In the lab, MgN2Si (Pna21) shows a thermal conductivity of 23 W/(m K) (polycrystal, 300 K). Within Boltzmann equation in r2SCAN, orthorhombic MgN2Si (temperature: 300) is found to have an average κL at 300 K (BTE, r2SCAN) of 58.09 W/(m·K), a κ_lat along the lowest-conductivity axis (T = 300 K, BTE, r²SCAN) of 54.13 W/(m·K), a highest-to-lowest directional ratio of lattice thermal conductivity κl at 300 K obtained by solving the BTE with r2SCAN force constants of 1.13, a r2SCAN Boltzmann-equation mean phonon linewidth relative to frequency at 300 K of 0.40 % and an off-diagonal fraction κOD/κL at 300 K (BTE, r2SCAN) of 1.00 %.
Within Boltzmann equation in r2SCAN+rVV10, ordered Mg0.5Cd0.5Te0.25Se0.75 [Cm] (temperature: 300) is found to have an average κL at 300 K (BTE, r2SCAN) of 4.26 W/(m·K), a κ_lat along the lowest-conductivity axis (T = 300 K, BTE, r²SCAN) of 3.49 W/(m·K), a highest-to-lowest directional ratio of lattice thermal conductivity κl at 300 K obtained by solving the BTE with r2SCAN force constants of 1.42 and a mean phonon Γ/ω (r2SCAN+vdW, 300 K) of 1.4 %.